{"formula": "B₂NP", "sg": "Pmn2₁, No. 31", "case": "at 6 GPa", "xc": "PET-OMat-S (machine-learned potential)", "atomic volume [Å³ per atom]": 8.4}
{"formula": "Cd₂ScBiO₆", "sg": "R3, No. 146", "xc": "DFT-LDA", "harmonic average of the effective mass of holes over crystal directions [m0]": 2.406}
{"formula": "WTiS2Se2", "sg": "P-6m2", "case": "on the lattice of WNbS2Se2", "xc": "r2SCAN+D3(BJ)", "mean NN distance [Å]": 2.477, "average of the 6 shortest interatomic distances from the Ti site [Å]": 2.517}
{"formula": "In₅GaP₆", "sg": "P-4m2, No. 115", "xc": "AM05", "harmonic average of the effective mass of holes over crystal directions [m0]": 0.132}
{"formula": "LaAlSe₂", "sg": "Pmn2₁, No. 31", "xc": "r²SCAN", "ΔHf [eV atom⁻¹]": -1.52}
{"formula": "ZrMoSe₃Te", "sg": "P3m1, No. 156", "case": "-1% biaxial strain in the (0001) plane", "xc": "HSE03", "theoretical VBM–CBM gap [eV]": 0.00}
{"formula": "MnFe2Ga3", "sg": "Cmmm", "xc": "HSE03", "remark": "doubtful", "atomic volume [Å³ per atom]": 16.9}
{"formula": "ZrTaAs₂", "sg": "P-6m2, No. 187", "xc": "GGA-PBEsol", "N(E) within ~0.2 eV of EF [states/eV per atom]": 0.508, "polycrystalline shear modulus in the Voigt-Reuss-Hill approximation [GPa]": 66.51, "E_Hill [GPa]": 173.7, "stiffness matrix element C11 [GPa]": 195.7, "stiffness matrix element C12 [GPa]": 108.4, "stiffness matrix element C13 [GPa]": 131.4}
{"formula": "Al₄N₂PSb", "sg": "Cm, No. 8", "xc": "GGA-PBEsol", "remark": "without LO-TO splitting", "highest optical phonon frequency at Γ [1/cm]": 644}
{"formula": "MnRu", "sg": "Pmma", "xc": "GGA-PBEsol", "atomic volume [Å³ per atom]": 11.9}
{"formula": "LaPt3Al2", "sg": "P6/mmm", "xc": "r²SCAN", "lattice parameter a [Å]": 5.631, "cell parameter along the c axis [Å]": 3.963, "density [g/cm³]": 11.87, "mean NN distance [Å]": 2.678, "minimum first-shell distance around Al [Å]": 2.563, "first-shell Al bond distance (max.) [Å]": 2.563}
{"formula": "Y3CuSnS7", "sg": "P63", "xc": "PET-MAD-S 1.6 (machine-learned potential)", "atomic volume [Å³ per atom]": 21.4}
{"formula": "LaPdIn₂", "sg": "Cmcm, No. 63", "xc": "SOGGA", "atomic volume [Å³ per atom]": 22.7, "lab value": "volume = 23.24 Å³/atom (diffraction)"}
{"formula": "ScGe₂NbO₈", "sg": "I-4, No. 82", "xc": "GGA-PBEsol", "remark": "doubtful", "harmonic average of the effective mass of holes over crystal directions [m0]": 3.215}
{"formula": "B₅P₃AsSb", "sg": "R3m, No. 160", "case": "+3.6% shear strain between [1-100] and [0001]", "xc": "GFN1-xTB (tight binding)", "strain energy Es [meV per atom]": 5.311, "tangential stress [GPa]": 3.573}
{"formula": "Nb₄GeSn₃", "sg": "P-43m, No. 215", "xc": "HSE", "ΔHf [eV atom⁻¹]": 1.29}
{"formula": "MgLi₂SiTe₄", "sg": "I-42m, No. 121", "case": "+2% uniaxial strain along [100]", "xc": "r2SCAN0", "theoretical lowest direct band-gap energy E_dir [eV]": 3.137}
{"formula": "PbHgSe₂", "sg": "R3m, No. 160", "xc": "DFT-LDA", "lowest Γ-point phonon frequency excluding acoustic modes (imaginary reported as negative) [1/cm]": 17.38}
{"formula": "NbIr2Al", "sg": "Fm-3m", "xc": "r²SCAN", "atomic volume [Å³ per atom]": 15.2}
{"formula": "Ta₃P₅", "sg": "Cmcm, No. 63", "case": "+3% biaxial strain in the (010) plane, other dimensions held", "xc": "PET-MAD-S 1.6 (machine-learned potential)", "remark": "without LO-TO splitting", "highest optical phonon frequency at Γ [1/cm]": 434}
{"formula": "ScPtAl", "sg": "P-62m, No. 189", "xc": "GGA-PBEsol", "N(E) within ~0.2 eV of EF [states/eV per atom]": 0.686}
{"formula": "2H delafossite YCuO₂", "case": "-0.5% biaxial strain in the (0001) plane", "xc": "HSE", "theoretical lowest direct band-gap energy E_dir [eV]": 4.069}
{"formula": "RbKAg₂Se₂", "sg": "P4mm, No. 99", "xc": "vdW-DF-C09", "stiffness matrix element C33 [GPa]": 50.13, "stiffness matrix element C44 [GPa]": 7.43, "Poisson's ratio (Hill)": 0.338, "vL (polycrystal) [km/s]": 3.133, "vt (polycrystal) [km/s]": 1.550, "elastic Debye temperature θD [K]": 175.3}
{"formula": "Be₂Zn₃Se₃TeS", "sg": "Cm, No. 8", "xc": "GGA-PBEsol", "remark": "without LO-TO splitting", "highest optical phonon frequency at Γ [1/cm]": 536}